Simulation summary

AuAg2Sb3 (#42), using the AuAg2In3 cell parameters by PBEsol (remark: doubtful) => electronic DOS in a window of about ±0.2 eV centered on the Fermi energy 0.411 states/eV per atom
Sr2TiRuO6 (#87), (001) biaxial strain, ε = +2.4% by LDA => electronic DOS in a window of about ±0.2 eV centered on the Fermi energy 0.389 states/eV per atom, DOS spin polarization near EF -27.24 %, maximum local spin moment 1.129 Bohr magnetons
CoCu3 (#166) by PBEsol => electronic DOS in a window of about ±0.2 eV centered on the Fermi energy 0.657 states/eV per atom, mean Fermi velocity ⟨vF⟩ 4.345 10⁵ m/s, DOS spin polarization near EF -49.61 %, maximum local spin moment 1.495 Bohr magnetons, direction-averaged ωp 6.644 eV, intraband plasma energy for polarisation parallel to the basal plane 6.794 eV
AgCuAl (P3m1), at 9 GPa by PBEsol => electronic DOS in a window of about ±0.2 eV centered on the Fermi energy 0.291 states/eV per atom, mean Fermi velocity ⟨vF⟩ 9.156 10⁵ m/s
NbMoCN (P3m1) by LDA => electronic DOS in a window of about ±0.2 eV centered on the Fermi energy 0.298 states/eV per atom
Na5PF2 (#123), under an applied pressure of 6 GPa by PBE+D3(BJ) (remark: doubtful) => electronic DOS in a window of about ±0.2 eV centered on the Fermi energy 0.101 states/eV per atom
SrFePbBi (#139) by PBEsol => electronic DOS in a window of about ±0.2 eV centered on the Fermi energy 1.067 states/eV per atom, maximum local spin moment 2.238 Bohr magnetons
TiTa6 (#148), (0001) biaxial strain, ε = +1.5% by PBEsol => electronic DOS in a window of about ±0.2 eV centered on the Fermi energy 1.490 states/eV per atom, mean in-plane normal stress in the tension-positive convention 3.569 GPa
PtSTe (#187) by LDA => electronic DOS in a window of about ±0.2 eV centered on the Fermi energy 0.568 states/eV per atom
CuRhAl (#47) by PBE => electronic DOS in a window of about ±0.2 eV centered on the Fermi energy 0.383 states/eV per atom, mean Fermi velocity ⟨vF⟩ 7.061 10⁵ m/s, modulus of rigidity (Hill average) 47.09 GPa, Young's modulus E in the Hill approximation 125.5 GPa, polycrystalline Poisson's ratio ν (Hill average) 0.333, polycrystalline P-wave velocity 5.367 km/s
CaHg2Sb2 (#139) by WC => electronic DOS in a window of about ±0.2 eV centered on the Fermi energy 0.475 states/eV per atom
MoReS3Se (#156) by PBE => electronic DOS in a window of about ±0.2 eV centered on the Fermi energy 0.407 states/eV per atom
CdSnS2 (#99) by rev-vdW-DF2 (remark: doubtful) => electronic DOS in a window of about ±0.2 eV centered on the Fermi energy 0.134 states/eV per atom
BaSrMgReO6 (#216), under uniaxial strain of +1.5% in the [001] direction by PBEsol => electronic DOS in a window of about ±0.2 eV centered on the Fermi energy 0.439 states/eV per atom, DOS spin polarization near EF 50.55 %, maximum local spin moment 0.503 Bohr magnetons
NaMgGa8 (#12) by rVV10 (remark: doubtful) => electronic DOS in a window of about ±0.2 eV centered on the Fermi energy 0.265 states/eV per atom
TaNbAsP (#8), under biaxial strain of -2.25% in the (010) plane, other dimensions fixed by LDA => electronic DOS in a window of about ±0.2 eV centered on the Fermi energy 0.152 states/eV per atom
PbSrHfNbO6 (#216) by PBEsol => electronic DOS in a window of about ±0.2 eV centered on the Fermi energy 0.336 states/eV per atom
β′-AgZn by PBEsol => electronic DOS in a window of about ±0.2 eV centered on the Fermi energy 0.242 states/eV per atom, mean Fermi velocity ⟨vF⟩ 14.68 10⁵ m/s
YVO3 (#74), under uniaxial strain of -1% in the [010] direction by PBEsol => electronic DOS in a window of about ±0.2 eV centered on the Fermi energy 0.540 states/eV per atom, DOS spin polarization near EF 98.01 %, maximum local spin moment 1.758 Bohr magnetons, energy difference ΔE with respect to the unstrained lattice 0.856 meV/atom, uniaxial stress (tension positive) -2.152 GPa; vs expt.: unstrained YVO3 (distorted perovskite, below 71 K, Pnma): ordered moment = 1.6 μB (for V, neutron scattering)
HfTaSSe3, two-dimensional (2D) nanosheet, biaxial strain ε∥ = +1.6% by r2SCAN => electronic DOS in a window of about ±0.2 eV centered on the Fermi energy 0.385 states/eV per atom, energy difference ΔE with respect to the unstrained lattice 5.956 meV/atom, average in-plane stress (tensile positive) 1.509 N/m
HfZr2Nb2N5 (#160), (0001) biaxial strain, ε = +0.8% by PBE => electronic DOS in a window of about ±0.2 eV centered on the Fermi energy 0.367 states/eV per atom, energy difference ΔE with respect to the unstrained lattice 1.950 meV/atom, mean in-plane normal stress in the tension-positive convention 3.187 GPa
nickel phosphorus trisulfide, two-dimensional (2D) nanosheet by WC (remark: doubtful) => electronic DOS in a window of about ±0.2 eV centered on the Fermi energy 0.589 states/eV per atom
RuCoNiAl3 (P3m1) by SCAN => electronic DOS in a window of about ±0.2 eV centered on the Fermi energy 0.415 states/eV per atom
TiWGe (#189), (11-20) biaxial strain, ε = -0.5% by r2SCAN => electronic DOS in a window of about ±0.2 eV centered on the Fermi energy 0.759 states/eV per atom, energy difference ΔE with respect to the unstrained lattice 0.714 meV/atom, mean in-plane normal stress in the tension-positive convention -1.270 GPa